Simulation summary

Calculations on SnTaS₂ (space group P6₃/mmc, hexagonal) with HSEsol yield an atomic volume of 20.2 Å³/atom. Measurements on SnTaS2 (P63/mmc) find a volume of 20.49 Å³/atom (diffraction).